Calculated properties

| formula | space group | system | functional | remark | result | expt. |
|---|---|---|---|---|---|---|
| CsCl-type FeCo | - | - | DFT (r2SCAN) | - | volume per atom 11 Å3/atom | volume = 11.66 Å³/atom (diffraction) |
| TiS | I4_1md, #109 | - | MACE-MPA-0 (machine-learned potential) | - | single-crystal elastic constant C44 78.16 GPa; isotropic Poisson ratio (VRH) 0.291; longitudinal sound speed in the polycrystalline material 7.791 km s⁻¹; aggregate shear-wave velocity VS 4.232 km s⁻¹; ΘD (elastic) 572.4 K | - |
| CoIrMnV | Pmmm, #47 | - | DFT (LDA) | - | DOS near EF (about ±0.2 eV) 0.946 states/eV per atom; Fermi-surface average of vF 3.647 10⁵ m/s; DOS spin polarization near EF -5.22 %; GH 160.2 GPa; aggregate Young's modulus Y (VRH) 407.1 GPa; largest local magnetic moment (spin contribution) 1.300 μ_B | - |
| Ga3CuAs2Se2 | P-4m2, #115 | - | hybrid DFT (HSE06) | - | ΔHf -0.5 eV per atom | - |
| Ag5ZrMg4 | P4/mmm, #123 | - | WC | - | volume per atom 18 Å3/atom | - |
| Al5CoMn4 | P4/mmm, #123 | (001)-plane biaxial strain: +0.5% | DFT (r2SCAN) | - | a 2.767 Å; c 17.02 Å; ρ_calc 5.272 g/cm3; average nearest-neighbor distance 2.573 Å; distance from manganese to the closest atom in its first coordination shell 2.620 Å; maximum distance from Mn to its first-shell neighbors 2.767 Å | - |
| In7LiBa2 | P-4m2, #115 | - | MS0 | doubtful: it includes the strain energy of another functional's geometry | ΔHf -0.5 eV per atom | - |
| Ba3NbFe2S9 | P-3m1 | - | DFT (LDA) | doubtful: it includes the strain energy of another functional's geometry | ΔHf -1.2 eV per atom | - |
| YGeTeO6 | P312 | - | MACE-MPA-0 (machine-learned potential) | - | volume per atom 13 Å3/atom | - |
| C22H18Cl2N2Pd | P-1, #2 | under 6 GPa | DFT (LDA) | - | calculated band gap 2.3 eV | - |
| In2YAs3 | I4/mmm, #139 | - | SevenNet-l3i5 (machine-learned potential) | - | ΔHf -0.5 eV per atom | - |
| AlGaSc2N4 | I-4, #82 | +3% strain applied along the [110] axis | DFT (r2SCAN) | - | c 8.901 Å; ρ_calc 3.986 g/cm3; average nearest-neighbor distance 1.964 Å; distance from gallium to the closest atom in its first coordination shell 1.975 Å; maximum distance from Ga to its first-shell neighbors 1.980 Å; mean transverse normal strain -1.246 % | - |